First-principles data

- zinc lead chloride ZnPbCl6 in R-3: MACE-MPA-0 (machine-learned potential) isotropic shear modulus μ (Hill approximation) 11.75 GPa, isotropic Young's modulus in the Voigt–Reuss–Hill (VRH) scheme 29.25 GPa, C11 28.94 GPa, C12 6.10 GPa, C13 16.23 GPa, C33 50.60 GPa
- VNb2CN2 in P3m1: PET-MAD-S 1.6 (machine-learned potential) isotropic shear modulus μ (Hill approximation) 193.7 GPa, isotropic Young's modulus in the Voigt–Reuss–Hill (VRH) scheme 467.5 GPa, C11 512.2 GPa, C12 133.8 GPa, C13 99.06 GPa, C33 720.0 GPa
- Mn2IrPd in P4/mmm: PET-OMat-S (machine-learned potential) (remark: not the ground state) isotropic shear modulus μ (Hill approximation) 61.97 GPa, isotropic Young's modulus in the Voigt–Reuss–Hill (VRH) scheme 161.7 GPa, C11 181.0 GPa, C12 116.0 GPa, C13 116.0 GPa, C33 183.1 GPa
- SiGe in P3m1: GGA-PBEsol isotropic shear modulus μ (Hill approximation) 53.16 GPa, isotropic Young's modulus in the Voigt–Reuss–Hill (VRH) scheme 131.1 GPa, C11 160.5 GPa, C12 51.05 GPa, C13 31.40 GPa
- hafnium tantalum carbide HfTaC in P3m1, fixed TiTaC cell: SevenNet-l3i5 (machine-learned potential) isotropic shear modulus μ (Hill approximation) 83.91 GPa, isotropic Young's modulus in the Voigt–Reuss–Hill (VRH) scheme 227.4 GPa, C11 399.7 GPa, C12 196.1 GPa, C13 196.9 GPa, C33 378.2 GPa
- Ag4I3Cl in Pm-3m: DFT-LDA (remark: doubtful) isotropic shear modulus μ (Hill approximation) 14.59 GPa, isotropic Young's modulus in the Voigt–Reuss–Hill (VRH) scheme 40.41 GPa, C11 88.75 GPa, C12 43.41 GPa, C44 10.78 GPa, ν_VRH 0.385
- B4P2AsSb in Cm: MACE-MPA-0 (machine-learned potential) isotropic shear modulus μ (Hill approximation) 67.76 GPa, isotropic Young's modulus in the Voigt–Reuss–Hill (VRH) scheme 176.9 GPa, ν_VRH 0.305, Vickers hardness predicted by an empirical model 10.23 GPa, longitudinal wave speed c_L in a polycrystal 7.314 km/s, transverse sound velocity v_t of the polycrystalline aggregate 3.871 km/s
- indium aluminum antimonide InAl4Sb5 in Cm: PET-OMat-S (machine-learned potential) isotropic shear modulus μ (Hill approximation) 25.11 GPa, isotropic Young's modulus in the Voigt–Reuss–Hill (VRH) scheme 63.64 GPa
- γ-CuBr in F-43m: GGA-PBE isotropic shear modulus μ (Hill approximation) 11.67 GPa, isotropic Young's modulus in the Voigt–Reuss–Hill (VRH) scheme 32.09 GPa, C11 51.50 GPa, C12 38.65 GPa, C44 17.39 GPa; vs lab value: C11 = 43.5 GPa, C12 = 34.9 GPa, C44 = 14.7 GPa
- BP in P63/mmc: DFT-LDA (remark: doubtful) isotropic shear modulus μ (Hill approximation) 51.30 GPa, isotropic Young's modulus in the Voigt–Reuss–Hill (VRH) scheme 125.5 GPa, C11 430.9 GPa, C12 125.1 GPa, C13 0.05 GPa, C33 27.21 GPa; vs lab value: BP (F-43m): shear modulus = 157 GPa (polycrystal, derived from nanoindentation modulus and X-ray bulk modulus), Young's modulus = 324 GPa
- lanthanum yttrium tantalum oxide LaYTa2O8 in C2: SevenNet-l3i5 (machine-learned potential) isotropic shear modulus μ (Hill approximation) 59.10 GPa, isotropic Young's modulus in the Voigt–Reuss–Hill (VRH) scheme 154.8 GPa
- Al3PAs2 in I-4m2, fixed Ga3PAs2 cell: GFN1-xTB (tight binding) isotropic shear modulus μ (Hill approximation) 27.66 GPa, isotropic Young's modulus in the Voigt–Reuss–Hill (VRH) scheme 67.89 GPa, C11 83.19 GPa, C12 13.46 GPa, C13 28.12 GPa, C33 67.50 GPa
- Pt-Ag-Au compound PtAg2Au3 in P4mm: EAM (force field) isotropic shear modulus μ (Hill approximation) 32.61 GPa, isotropic Young's modulus in the Voigt–Reuss–Hill (VRH) scheme 90.77 GPa, C11 213.3 GPa, C12 101.2 GPa, C13 124.4 GPa, C33 148.7 GPa
- Hf2CO in R-3m: SevenNet-l3i5 (machine-learned potential) isotropic shear modulus μ (Hill approximation) 74.39 GPa, isotropic Young's modulus in the Voigt–Reuss–Hill (VRH) scheme 198.5 GPa, C11 348.9 GPa, C12 171.4 GPa, C13 131.9 GPa, C33 259.6 GPa
- Y2Tl5In in I4/mmm: MACE-MPA-0 (machine-learned potential) isotropic shear modulus μ (Hill approximation) 23.02 GPa, isotropic Young's modulus in the Voigt–Reuss–Hill (VRH) scheme 59.84 GPa, C11 85.58 GPa, C12 25.52 GPa, C13 38.85 GPa, C33 70.91 GPa
- cubic BaZrO3, starting from the P4mm structure: GGA-PBEsol isotropic shear modulus μ (Hill approximation) 98.99 GPa, isotropic Young's modulus in the Voigt–Reuss–Hill (VRH) scheme 247.0 GPa, C11 322.5 GPa, C12 83.17 GPa, C44 87.17 GPa; vs lab value: shear modulus = 97.2 GPa (polycrystal, 96% dense, 298 K), Young's modulus = 243 GPa